1. C2SCl4 (C2): r2SCAN+rVV10 theoretical E_gap 3.75 eV
2. Si (silicon) (P42/mnm): HSE theoretical E_gap 1.85 eV; vs expt.: Si (diamond, Fd-3m): band gap = 1.14 eV
3. Al3B2P5O20 (C2): DD-r2SCANH theoretical E_gap 11.06 eV
4. CaSnSe2 (P4/mmm): HSE theoretical E_gap 0.00 eV
5. tetragonal beta-bismuth oxide: HSE theoretical E_gap 2.68 eV; vs expt.: optical gap = 2.27 eV (from a Tauc plot for an indirect gap, at an unstated temperature, by diffuse reflectance, on a powder)
6. Mg(N3)2 (magnesium azide) (Ama2): HSE theoretical E_gap 5.77 eV
7. Cs2LiVO4 (Cmc21): HSE theoretical E_gap 5.63 eV; vs expt.: optical gap = 3.7 eV (at an unstated temperature, by diffuse reflectance, on a polycrystalline sample)
8. V2H (divanadium hydride) (I-42d): r²SCAN theoretical E_gap 0.00 eV; vs expt.: VH0.5 (alloy): band gap = 0 eV (a metal, no gap)
9. Pd3S4Br2 (C2/m): HSE theoretical E_gap 1.15 eV
10. Dy2SeS2 (Immm): HSE (remark: 4f levels left out) theoretical E_gap 2.59 eV
11. ordered NaW1.5Mo1.5S3 (P-6): HSE theoretical E_gap 0.60 eV
12. CsAlTe2 (I4/mcm): HSE theoretical E_gap 2.74 eV
13. Rb2AgCuF6 (Fm-3m): HSE theoretical E_gap 2.10 eV
14. LuPdSn (F-43m): r²SCAN theoretical E_gap 0.00 eV
15. Y2Mg7S10 (P-1): HSE theoretical E_gap 3.43 eV
16. Rb3TmO3 (C2/m): HSE (remark: 4f levels left out) theoretical E_gap 3.54 eV
17. Li2O2·2H2O (Immm): r²SCAN theoretical E_gap 3.88 eV
18. LaSeS (C2/m), start: r²SCAN: GW (G0W0 from r2SCAN) theoretical E_gap 2.65 eV
19. KSiF5 (P42/mmc): GGA-PBE theoretical E_gap 6.64 eV
20. ScBeC2 (P4/nmm): r²SCAN theoretical E_gap 0.00 eV
21. FeV2Se4 (I-4m2): r2SCAN+rVV10 theoretical E_gap 0.00 eV
22. EuPdO2 (P4/mmm): r²SCAN theoretical E_gap 0.00 eV
23. Sn2(BF4)F3 (Ima2): r2SCAN+rVV10 theoretical E_gap 4.63 eV
24. NH3BH3 (Pmn21): r2SCAN+rVV10 theoretical E_gap 6.44 eV